First-principles data

In experiments on MnFe2O4 (Fd-3m), the volume is 10.96 Å³/atom (diffraction). Within hybrid DFT (HSE06), spinel MnFe₂O₄ is found to have an atomic volume of 11.0 Å3/atom. In the lab, SmPO4 (P21/c) shows a static permittivity of 11.1 (ceramic, microwave frequency). Within HSEsol, monazite SmPO₄ is found to have a total (electronic + ionic) dielectric constant of 10.6. Measurements on Co2TiGa (Fm-3m) find a saturation moment per atom of 0.188 μB (L2_1). L21 Co₂TiGa was studied in r2SCAN+rVV10 (remark: in its own antiferromagnetic order), where its net magnetization equals 0.00 Bohr magnetons per atom. Measurements on NiSO4·H2O (C2/c) find a volume of 9.52 Å³/atom (273 K, diffraction). Within rev-vdW-DF2, dwornikite (NiSO₄·H₂O) is found to have an atomic volume of 9.5 Å3/atom. In experiments on NaI (Fm-3m), the highest zone-centre phonon is 115 cm⁻¹ (film, far-infrared transmission). Within PET-OMat, harmonic, on a structure that the potential relaxed and DFT didn't, NaI [Fm-3m] (remark: without LO-TO splitting) is found to have a highest Γ-point phonon frequency of 101 cm-1. Measurements on ThC (Fm-3m) find a = 5.342 Å (B1 (NaCl)). rock-salt ThC [Fm3̄m] was studied in DFT (PBEsol), where its cell length a equals 5.294 angstrom. Measurements on MnPd (Pm-3m) find a volume of 15.63 Å³/atom (diffraction). MnPd [Pm-3m] was studied in vdW-DF2, where its atomic volume equals 15.9 Å3/atom. In the lab, K2CrO4 (Pnma) shows a static permittivity of 7.3 (293 K). Within r2SCAN+D4, K2CrO4 [Pnma] is found to have a total (electronic + ionic) dielectric constant of 6.9. triclinic K₂Au₂SnS₄ [P1̄] was studied in r2SCAN+rVV10, where its calculated minimum vertical gap between the valence and conduction bands equals 2.24 eV. Within HSE06+D3, Cs2CuCl4 [Pnma] is found to have a calculated minimum vertical gap between the valence and conduction bands of 2.55 eV. Measurements on Pd (Fm-3m) find a longitudinal speed of sound of 4.57 km/s (ultrasonic), a transverse speed of sound of 1900 m/s (fcc) and a Debye temperature of 275 K. face-centered cubic Pd was studied in DFT (PBE), where its longitudinal acoustic velocity (vL) equals 4.41 km/s, its vT equals 1.90 km/s and its Debye temperature (ΘD) equals 255 K. Within DFT (r2SCAN), inverse spinel CoGa₂O₄ [Imma] is found to have a cell length a of 5.771 angstrom, a lattice parameter b of 5.925 angstrom and a cell parameter along the c axis of 8.363 angstrom. As measured, Nb5Si3 (I4/mcm) has a formation enthalpy of -452.2 kJ/mol. tetragonal Nb₅Si₃ [I4/mcm] was studied in DFT (PBE), where its enthalpy of formation equals -0.69 eV/atom. Experiment gives La4Ni3O10 (Cmce) a volume of 12.16 Å³/atom (diffraction). Within HSEsol, orthorhombic La₄Ni₃O₁₀ [Cmce] is found to have an atomic volume of 11.8 Å3/atom. Ba3MgTa2O9 [P-3m1] was studied in hybrid DFT (HSE06), where its calculated minimum vertical gap between the valence and conduction bands equals 5.11 eV. In the lab, EuO (Fm-3m) shows a refractive index of 2.25 (rock salt, at the 4f-5d absorption edge). Within hybrid DFT (HSE06), rock-salt EuO (remark: of the electrons alone, at long wavelengths) is found to have a n of 2.96 and a n_max − n_min of 0.000. Experiment gives NiSe2 (Pa-3) a Debye temperature of 297 K (calorimetric). cubic NiSe₂ was studied in hybrid DFT (HSE06), where its Debye temperature (ΘD) equals 359 K. In the lab, Gd3Ga5O12 (Ia-3d) shows a bulk modulus of 173.02 GPa (garnet, single crystal, 293 K, Hill average of single-crystal constants, adiabatic, ultrasonic pulse). cubic Gd₃Ga₅O₁₂ [Ia3̄d] was studied in optB86b-vdW, where its bulk modulus equals 162 GPa. Experimentally, GeS (Pnma) has a cohesive energy of 715 kJ/mol (heats of formation). orthorhombic GeS (geometry optimized at the r²SCAN+rVV10 level) was studied in diffusion Monte Carlo, where its atomization energy per atom equals 3.63 eV/atom. When V2C (Pbcn) is measured, the volume is 10.99 Å³/atom (diffraction). ζ-Fe2N-type V₂C was studied in DFT (PBE), where its atomic volume equals 10.9 Å3/atom. Within rVV10, chalcopyrite ZnSnP₂ [I4̄2d] is found to have a shear modulus (isotropic average) of 37.7 GPa, a Young's modulus (isotropic average) of 94.7 GPa, a Poisson's ratio (polycrystalline average) of 0.255, an elastic modulus C11 of 97.5 GPa, an elastic modulus C12 of 48.0 GPa and an elastic modulus C13 of 47.5 GPa. In the lab, Na2W2O7 (Cmce) shows a volume of 14.36 Å³/atom (diffraction). Within revPBE, Na2W2O7 [Cmce] is found to have an atomic volume of 15.8 Å3/atom. Measurements on Y2O3 (Ia-3) find a = 10.6 Å. Within vdW-DF-cx, cubic Y₂O₃ [Ia3̄] is found to have a cell length a of 10.572 angstrom. Experimentally, SrMg3SiN4 (I41/a) has a volume of 12.40 Å³/atom (293 K, diffraction). tetragonal SrMg₃SiN₄ [I4₁/a] was studied in r2SCAN+rVV10, where its atomic volume equals 12.4 Å3/atom.